Simulation summary

| compound | space group | case | functional | remark | computed band-gap energy [eV] | measured |
|---|---|---|---|---|---|---|
| PtInSn | P-4m2 | - | WC | - | 0.00 | - |
| MgMn2S4 | Fd-3m | - | PBEsol | - | 0.00 | - |
| HfZr2SiO8 | P-4m2 | on the lattice of HfZr2TiO8 | PBE | - | 1.22 | - |
| SnHf₄GeSi₂O₁₆ | #115 | uniaxial strain ε = +1.6% along [001] | HSE06@PBE | - | 5.38 | - |
| Na₂ClI | #166 | - | HSE06@PBE | - | 4.22 | - |
| MoW₃Se₆Te₂ | #25 | uniaxial strain ε = -2% along [001] | GW (G0W0 from PBE) | - | 1.14 | - |
| altaite (PbTe) | - | under 2 GPa pressure | PBE | - | 0.62 | PbTe (cubic, Fm-3m) at ambient pressure: band gap 0.31 eV (298 K) |
| ZnSe₂O₅ | #60 | - | HSE06 | - | 4.29 | - |
| Ga3PAs2 | Cc | - | PBE0@PBE | - | 2.37 | - |
| BiNa₆SbO₈ | #3 | -4.5% isotropic strain within the (100) plane | HSE06@PBE | - | 3.01 | - |
| cementite-type Co₃C | - | uniaxial strain ε = -2.4% along [100] | LDA | - | 0.00 | - |
| B2 LiMg | - | - | r2SCAN | - | 0.00 | - |
| Ni₃PtSi₄ | #6 | (010) plane strained biaxially by +2.4%, remaining dimensions unchanged | PBE | - | 0.00 | - |
| AlInN₂ | #156 | - | WC | - | 0.94 | Al0.5In0.5N (alloy, wurtzite, P63mc): optical gap 2.56 eV (film, sputtered on sapphire, degenerate n-type 10^20-10^21 cm-3, Burstein-Moss shifted) |
| ScLaO₃ | #161 | - | PBEsol | - | 4.18 | ScLaO3 (Pnma): band gap 6.0 eV (onset of optical conductivity) |
| Pb₂SSe | - | two-dimensional (2D) nanosheet | PW91 | - | 1.35 | - |
| SnCoAg₂ | #25 | - | PW91 | - | 0.00 | - |
| Mg₄SiGe | #166 | +1.6% isotropic strain within the (0001) plane | PBE | doubtful: the gap is so narrow that the bands may be crossed or inverted | 0.09 | - |
| tetragonal GeO₂ | - | - | GW (G0W0 from PBE) | - | 2.74 | band gap 4.68 eV (rutile, 10 K, optical absorption) |
| Al₂BiLaO₆ | #123 | - | PBE0@PBE | - | 5.03 | - |
| Si₂GeC | #8 | uniaxial strain ε = +2% along [010] | LDA | - | 0.00 | - |
| HfPbO₃ | #55 | uniaxial strain ε = -1% along [010] | HSE06@PBE | - | 3.79 | unstrained HfPbO3 (perovskite, Pbam): band gap 3.4 eV (optical measurement) |
| CdZnGe4O10 | Amm2 | -0.8% biaxial strain in the (001) plane | HSE06 | - | 2.73 | - |
| Cs2Zn2Cl3Br3 | P-6m2 | +2.4% biaxial strain in the (10-10) plane | PBE0@PBE | - | 5.36 | - |
| Mg₃GeO₄ | #65 | - | HSE06@PBE | - | 2.78 | - |
| HgMnBa₂S₄ | #123 | shear strain of +1.5% between the [100] and [001] directions | HSE06 | - | 0.00 | - |
| OsMg₂H₆ | #225 | - | GW (G0W0 from PBE) | - | 4.67 | - |
| Na2LiS3 | Amm2 | - | HSE06 | - | 1.63 | - |
| Mo₃WS₇Se | #156 | -1% isotropic strain within the (0001) plane | HSE06@PBE | - | 1.10 | - |
| SnGePCl | - | two-dimensional (2D) nanosheet, ε_biax = +1.5% in plane | rev-vdW-DF2 | - | 1.32 | - |
| La-123 (Cu₃LaBa₂O₇) | - | (001) plane strained biaxially by +2%, remaining dimensions unchanged | WC | - | 0.00 | - |
| Sn₂BiNaO₆ | #99 | under 4.5 GPa pressure | PBE0@PBE | - | 4.17 | - |